Calculated properties

At the HSE06+D3 level, hexagonal AlS (P6<sub>3</sub>/mmc, no. 194) shows a mean atomic volume of 22.1 Å³/atom. At the OFR2 level, Ag5H4F (R-3m) shows a mean atomic volume of 10.9 Å³/atom. At the r2SCAN level, orthorhombic LiFeBr<sub>4</sub> (Cmmm, no. 65) (remark: doubtful: it relaxed to a cell whose proportions differ from the given one's by over 8%) shows a mean atomic volume of 25.9 Å³/atom. At the r2SCAN level, YHf2N3 (P-3m1) (-2% uniaxial strain along [0001]) shows a mean atomic volume of 12.3 Å³/atom. At the PBEsol level, cubic LiRbHgTe (F-43m, no. 216) shows a mean atomic volume of 30.5 Å³/atom. According to PET-OMat-S (machine-learned potential), tetragonal LaCo<sub>5</sub>Al<sub>2</sub> (I4/mmm, no. 139) has a mean atomic volume of 13.5 Å³/atom. At the HSE06+D3(BJ) level, monoclinic Ga<sub>3</sub>TeSe<sub>2</sub> (Cm, no. 8) (biaxial ε<sub>∥</sub> = +0.5%, (001) plane) shows a mean atomic volume of 25.6 Å³/atom. When GaNbO4 (C2) is measured, the volume is 12.59 Å³/atom (diffraction). At the MACE-MPA-0+D3(BJ) (machine-learned potential) level, tetragonal GaNbO<sub>4</sub> (I-4m2, no. 119) shows a mean atomic volume of 12.5 Å³/atom. According to TM, tetragonal ScHf<sub>2</sub>Ir<sub>3</sub> (P4/mmm, no. 123) has a mean atomic volume of 16.9 Å³/atom. In the lab, Sr2PbO4 (Pbam) shows a volume of 15.47 Å³/atom (diffraction). At the r2SCAN level, Sr2PbO4 (Pbam) shows a mean atomic volume of 15.7 Å³/atom. According to HISS, cubic Ca<sub>4</sub>Co (Pm-3m, no. 221) has a mean atomic volume of 34.2 Å³/atom. At the PET-OMat-S (machine-learned potential) level, triclinic ordered PbHf<sub>0.5</sub>Zr<sub>0.5</sub>O<sub>3</sub> (P1, no. 1) (1.5 GPa) shows a mean atomic volume of 14.5 Å³/atom. As measured, ZrNi2Ga (Fm-3m) has a volume of 14.21 Å³/atom (diffraction). According to HISS+SOC, Heusler ZrNi2Ga (Fm-3m) has a mean atomic volume of 13.8 Å³/atom. According to PBEsol, monoclinic W<sub>3</sub>Si<sub>5</sub>Ge (C2, no. 5) has a mean atomic volume of 13.6 Å³/atom. At the GFN1-xTB (tight binding) level, monoclinic NbWMoS<sub>6</sub> (Cm, no. 8) shows a mean atomic volume of 16.7 Å³/atom. According to LDA, monoclinic As<sub>2</sub>Te<sub>2</sub>Se (P2<sub>1</sub>/m, no. 11) has a mean atomic volume of 26.5 Å³/atom. At the r2SCAN level, orthorhombic Sr<sub>2</sub>Lu<sub>2</sub>AgAuS<sub>6</sub> (Amm2, no. 38) shows a mean atomic volume of 22.4 Å³/atom. As measured, P (Cmce) has a volume of 19.03 Å³/atom (293 K, diffraction). According to HSE06+D3(BJ), black P has a mean atomic volume of 17.5 Å³/atom. At the MACE-MPA-0 (machine-learned potential) level, rhombohedral ordered Hg<sub>0.4</sub>Zn<sub>0.6</sub>Se<sub>0.8</sub>Te<sub>0.2</sub> (R3m, no. 160) shows a mean atomic volume of 27.7 Å³/atom. At the PBEsol level, Ba3Au2Zn2As4 (P-3m1) (-1.5% uniaxial strain along [1-100]) shows a mean atomic volume of 25.2 Å³/atom. At the HSE06 level, tetragonal Ta<sub>3</sub>IrNi<sub>2</sub> (P4/mmm, no. 123) shows a mean atomic volume of 14.7 Å³/atom. According to TM, cubic PbZn<sub>3</sub>S<sub>4</sub> (P-43m, no. 215) has a mean atomic volume of 22.7 Å³/atom. At the HSE06 level, Cu2HgBr2ClI (P1) shows a mean atomic volume of 29.5 Å³/atom. According to r2SCAN, tetragonal ordered Ta<sub>0.5</sub>Nb<sub>0.5</sub>Co<sub>2</sub>Al<sub>3</sub> (I4/mmm, no. 139) has a mean atomic volume of 13.0 Å³/atom.